First-principles data

| Formula | Symmetry | Case | Method | Result | observed |
|---|---|---|---|---|---|
| B3 BeS | - | +2.4% [111] uniaxial strain | LDA | computed band gap 2.80 eV | unstrained BeS (F-43m): band gap 5.5 eV |
| antifluorite Na2Se | Fm-3m | +2% biaxial strain in the (110) plane | PBEsol | volume 26.7 Å³ per atom | unstrained Na2Se (Fm-3m): volume 26.31 Å³/atom (diffraction) |